Calculated properties

Cd2Be4Se3Te3 [P3m1] | rSCAN | electron effective mass m*: 0.20 m₀
Hf2SnSe3Te3 [P3m1, #156] | r2SCAN+rVV10 (remark: doubtful: the average over energy may be far from the value at the Fermi level itself, and can even change the other way) | mean density of states in a window of roughly ±0.2 eV centred on EF: 0.173 states/eV per atom
cubic K2TeBr6 [Fm-3m] | HSE06 | calculated electronic band gap: 2.60 eV [expt.: K2TeBr6 (P21/c): optical gap 2.17 eV (optical)]
Pt2Se3 [R-3m], -3% biaxial strain in the (0001) plane, other dimensions held | rev-vdW-DF2 | calculated electronic band gap: 0.00 eV
tetragonal barium metatitanate [P4mm, #99] | HSE12s | calculated lowest direct band-gap energy E_dir: 3.947 eV [expt.: smallest direct gap 3.05 eV (tetragonal, single crystal, 298 K, from k^2 extrapolation, optical absorption edge)]
Sc5Ag4Cd [P4/mmm, #123] | HSE06 | polycrystalline shear modulus in the Voigt-Reuss-Hill approximation: 36.53 GPa | aggregate Young's modulus Y (VRH): 95.10 GPa | elastic tensor component C11: 114.2 GPa | elastic tensor component C12: 65.59 GPa | elastic tensor component C13: 67.09 GPa | elastic tensor component C33: 94.49 GPa
Al2NP [R3m, #160] | LC-ωPBE | volume: 14.6 A^3/atom
La3LuCo4Sn2 [Amm2, #38] | PBEsol | calculated electronic band gap: 0.00 eV